Task: estimate the DFT-HSE06 result for monoclinic SnTl2S3 (C2/m).
Answer: calculated electronic band gap 1.7 eV
Experimentally, SnTl2S3 (C2/m) has a band gap of 1.44 eV (indirect).

Task: estimate the DFT-PBEsol result for Heusler Rh2CuSn (Fm-3m).
Answer: enthalpy of formation -0.3 eV per atom

Task: estimate the optB88-vdW result for hexagonal Mo3Ni2O8 (P63mc).
Answer: enthalpy of formation -1.8 eV per atom

Task: estimate the DFT-PBE result for hexagonal Co3LuB2 (P6/mmm).
Answer: enthalpy of formation -0.5 eV per atom

Q: What does SCAN give for monoclinic Zn2MoO7Te (P21)?
A: The calculated electronic band gap is 3.8 eV.

Q: What does r2SCANh give for orthorhombic K2O2 (Cmce)?
A: The enthalpy of formation is -1.2 eV per atom.
Experimentally, it has a formation enthalpy of -494.1 kJ/mol (298.15 K).

Task: estimate the PBE0 result for tetragonal U3Si (I4/mcm).
Answer: cell volume per atom 19 A^3/atom
Experimentally, it has a volume of 19.77 Å³/atom (diffraction).

Q: What does revPBE give for rock-salt CrN (Fm-3m)?
A: The cell volume per atom is 9 A^3/atom.
Experiment gives CrN (Fm-3m) a volume of 8.92 Å³/atom (diffraction).

Task: estimate the PBE+D3 result for NaSmP2S6 (P21/c).
Answer: enthalpy of formation -1.0 eV per atom

Task: estimate the B3LYP result for KF (Fm-3m).
Answer: ω_max(Γ) with LO-TO splitting 312 cm^-1 and wavenumber of the LO mode at the zone centre 312 cm^-1
As measured, KF (Fm-3m) has a zone-centre LO phonon of 326 cm⁻¹ (cubic).

Q: What does RPBE give for AlScO3 perovskite?
A: The cell volume per atom is 10 A^3/atom.
In the lab, it shows a volume of 9.30 Å³/atom (293 K, diffraction).

Q: What does RPBE give for α-VNaO3 (C2/c)?
A: The cell volume per atom is 16 A^3/atom.
Experiment gives VNaO3 (Cc) a volume of 13.74 Å³/atom (diffraction).